## CuNi2Zr [I4/mmm, #139]
PBEsol results
remark: without LO-TO splitting
highest zone-center phonon: 241 cm-1

## Al2ZnV [I-4m2, #119]
r2SCAN results
remark: without LO-TO splitting
highest zone-center phonon: 375 cm-1

## Ni3PdIn4 [Im-3m]
r2SCAN results
volume: 15.8 Å³/atom

## Mo2Si3C5 [R3m, #160], -1% equibiaxial strain in (0001)
PET-OMat-S (machine-learned potential) results
energy relative to the unstrained cell: 3.099 meV/atom
mean in-plane stress, positive in tension: -4.322 GPa

## AuLiH2 [R-3m, #166]
HSE06 results
remark: without LO-TO splitting
highest zone-center phonon: 2040 cm-1

## Sr2Cu [I4/mmm], on the lattice of Sr2Au
r2SCAN results
Drude plasma energy (mean over directions): 4.113 eV
Drude plasma energy (in the basal plane): 4.035 eV
Drude plasma energy (along c): 4.265 eV
resistivity times mean free path, ρλ (mean over directions): 16.14 10⁻¹⁶ Ω m²
resistivity times mean free path, ρλ (in the basal plane): 15.68 10⁻¹⁶ Ω m²
resistivity times mean free path, ρλ (along c): 17.17 10⁻¹⁶ Ω m²

## BeTe (beryllium telluride) [F-43m, #216], ε_[001] = -1.5%, uniaxial
HSE06 results
calculated smallest direct gap: 4.400 eV
measured: unstrained BeTe (zinc blende, F-43m): smallest direct gap = 4.1 eV (300 K, optical reflection)

## RhAl [I41/amd, #141]
SCAN results
remark: doubtful: it includes the strain energy of another functional's geometry
formation energy: -0.90 eV/atom
measured: RhAl (Pm-3m): formation enthalpy = -212.7 kJ/mol, or -1.102 eV/atom (powder, direct synthesis calorimetry)

## In5PSb4 [R3m, #160], -3% equibiaxial strain in (0001)
LDA results
density of states within about 0.2 eV of the Fermi level: 0.051 states/eV per atom

## TaNbV2N4 [Pmm2]
LDA results
calculated band gap: 0.00 eV

## AgTlTe [P-6m2, #187]
PET-MAD-S 1.6 (machine-learned potential) results
lowest optical phonon at the zone centre (negative if imaginary): 24.58 cm⁻¹

## CuRhHfSi2 [F222, #22]
PET-MAD-S 1.6 (machine-learned potential) results
volume: 14.4 Å³/atom

## RuB2 (ruthenium diboride) [Pmmn, #59], shear strain of +2.25% between the [001] and [100] directions
MS2 results
calculated band gap: 0.00 eV
measured: unstrained RuB2 (orthorhombic layered, puckered boron honeycomb, Pmmn): band gap = 0 eV (metallic, no gap)

## Ga2Zn2Pt2Ag [R-3m, #166]
r2SCAN results
formation energy: -0.44 eV/atom

## trirutile-type Bi2MgO6, (001) in-plane biaxial strain of +1%, no out-of-plane cell relaxation
PET-OMat-S (machine-learned potential) results
energy relative to the unstrained cell: 1.965 meV/atom
mean in-plane stress, positive in tension: 2.279 GPa

## TiF [R-3m], +2% biaxial strain in the (0001) plane
r²SCAN+D3(BJ) results
lattice constant a: 3.003 Å
lattice constant c: 20.26 Å
density: 4.210 g/cm³
mean distance to the nearest neighbour: 2.105 Å
shortest distance from F to its first shell of neighbours: 2.105 Å
longest distance from F to its first shell of neighbours: 2.105 Å

## GeTl2Se2O8 [R-3m]
HSE06 results
calculated smallest direct gap: 4.571 eV

## Zn4Pt2Ba [I4/mmm, #139]
MACE-MPA-0 (machine-learned potential) results
formation energy: -0.36 eV/atom

## Zn2SiO4 (zinc orthosilicate) [Cmmm, #65]
SevenNet-0 (machine-learned potential) results
remark: without LO-TO splitting
highest zone-center phonon: 820 cm-1

## RuAgLiH6 [P-6m2, #187]
PBEsol results
remark: without LO-TO splitting
highest zone-center phonon: 2041 cm-1

## AlSnInSc [Pmmm, #47]
LDA results
density of states within about 0.2 eV of the Fermi level: 0.454 states/eV per atom

## MgC2 (magnesium dicarbide) [P42/mnm, #136], -0.5% equibiaxial strain in (001)
r2SCAN results
lowest optical phonon at the zone centre (negative if imaginary): -112.5 cm⁻¹
mean electronic relative permittivity: 3.921
long-wavelength refractive index (mean over directions): 1.980
birefringence (extraordinary less ordinary index): -0.158

## chalcopyrite MgSiP2 [I-42d], +0.75% shear strain between [100] and [001]
r2SCAN results
lowest optical phonon at the zone centre (negative if imaginary): 132.5 cm⁻¹
mean electronic relative permittivity: 7.716
long-wavelength refractive index (mean over directions): 2.778
measured: unstrained MgSiP2 (I-42d): electronic permittivity = 7.423 (single crystal, in the basal plane, ellipsometry)

## CoKO2 [P4/nmm, #129]
LDA+U results
remark: not the ground state
volume: 13.6 Å³/atom
measured: volume = 14.36 Å³/atom (diffraction)